Simulation summary

[SevenNet-0 (machine-learned potential)] Fe5Ga2Ge [I4/mmm]: volume = 12.2 Å³ per atom
[PBEsol] Sr4CrFeO6 [C2/m], +1.6% [001] uniaxial strain (remark: doubtful): volume = 14.2 Å³ per atom
[PBEsol] GeSi6C [Amm2], +1.5% [001] uniaxial strain: volume = 17.7 Å³ per atom
[PBEsol] Pu4CeCo3 [I4/mcm] (remark: doubtful): volume = 18.5 Å³ per atom [measured: volume = 19.37 Å³/atom (diffraction)]
[rVV10] HfZrPtS6 [Cm]: volume = 21.7 Å³ per atom
[PBEsol] TaNiGa [Cmcm], under biaxial strain of -1% in the (010) plane: volume = 13.9 Å³ per atom
[PBEsol] Nb3Mn5Co3Zn [P3m1]: volume = 12.2 Å³ per atom
[PBEsol] GeSi2 [P-3m1], under biaxial strain of +2.4% in the (0001) plane: volume = 21.8 Å³ per atom
[r²SCAN] Ta2V4FeIr [Pm], +0.5% [010] uniaxial strain: volume = 14.2 Å³ per atom
[rVV10] Nb2MoSe6 [C2/m]: volume = 22.6 Å³ per atom
[PBEsol] Ta2SnTe4 [Imm2]: volume = 27.3 Å³ per atom
[PBEsol] Cr2Au3Cu [P4/mmm] (remark: not the ground state): volume = 15.3 Å³ per atom
[LDA] Xe [Fm-3m]: volume = 50.0 Å³ per atom
[PET-OMat-S (machine-learned potential)] Ba3GeAlSn2 [Imm2], -1.5% [100] uniaxial strain: volume = 35.3 Å³ per atom
[r²SCAN] AlO [Imm2]: volume = 14.5 Å³ per atom
[r²SCAN] LaRhNiSnSb [P4/nmm]: volume = 20.7 Å³ per atom
[r²SCAN] V4W [R-3m], at 1.5 GPa: volume = 13.7 Å³ per atom
[MACE-MPA-0+D3(BJ) (machine-learned potential)] ordered Hg0.6Zn0.4S [R3m]: volume = 23.3 Å³ per atom
[PBEsol] Sc2FeAlC [P4/mmm]: volume = 14.7 Å³ per atom
[PBEsol] Hf5Os4Co [P4/mmm]: volume = 16.4 Å³ per atom
[PBEsol] AlGa4NAs4 [R3m]: volume = 20.1 Å³ per atom
[PBEsol] ordered Cd0.5Hg0.25Zn0.25Se [Amm2]: volume = 26.9 Å³ per atom
[r²SCAN-L] GaAl2B2Sb5 [R3m], 2 GPa: volume = 24.0 Å³ per atom
[HSE06] Co6PtGe4 [P3m1], under biaxial strain of -3% in the (0001) plane (remark: doubtful: the cell isn't fully relaxed): volume = 13.6 Å³ per atom
[HSE06] K2LaReN4 [I-4] (remark: doubtful: it relaxed to a cell whose proportions differ from the given one's by over 8%): volume = 20.6 Å³ per atom
[BEEF-vdW] In4NAs3 [Pmm2]: volume = 26.1 Å³ per atom
[r²SCAN+rVV10] Ti2RuNi2Si5 [P4/mmm]: volume = 12.6 Å³ per atom
[PBEsol] Au4Zn2Al [I4/mmm], under biaxial strain of +1.6% in the (001) plane: volume = 16.8 Å³ per atom
[r²SCAN] Fe2NiB [I-4], +3% uniaxial strain along [100]: volume = 9.7 Å³ per atom
[LAK] NbCo3 [I4/mmm], 6 GPa (remark: doubtful: the cell isn't fully relaxed): volume = 12.8 Å³ per atom
[PBEsol] WSn3S4Se4 [R3m]: volume = 24.3 Å³ per atom
[PBEsol] Pd4In3 [R-3]: volume = 16.8 Å³ per atom